| Formula | Symmetry | Functional | Remark | Result | experimental value |
|---|---|---|---|---|---|
| fluorite UO₂ | - | vdW-DF2 | - | formation energy -3.85 eV/atom | formation enthalpy = -1130 kJ/mol, or -3.904 eV/atom (293 K) |
| CoSb₃ | No. 204 | r2SCAN0 | - | Debye temperature 358 K | Debye temperature = 307 K (skutterudite, 298 K, from elastic constants, 99.5% dense) |
| KNbO₃ | No. 221 | r²SCAN | - | cohesive energy 5.93 eV per atom | - |
| Cs₂W₃O₉(TeO₃) | No. 173 | HSE06+D3 | - | isotropic shear modulus 33.4 GPa; isotropic Young's modulus 84.7 GPa; isotropic Poisson's ratio 0.269; elastic constant C11 168 GPa; elastic constant C12 68.2 GPa; elastic constant C13 31.9 GPa | - |
| antifluorite Na₂Se | - | B3LYP | - | calculated least direct gap 3.32 eV | - |
| PbCl2-type SnCl₂ | - | PBE+D3 | - | lattice constant a 7.737 Å; lattice constant b 4.378 Å; lattice constant c 9.247 Å | a = 7.793, b = 4.43, c = 9.207 Å (diffraction, on the paper's own axes) |
| perovskite KTaO₃ | - | MS2 | the highest polar mode's | TO phonon at Γ 530 cm⁻¹ | - |
| zabuyelite (Li₂CO₃) | No. 15 | AM05 | - | volume 10.0 Å³/atom | volume = 9.74 Å³/atom (diffraction) |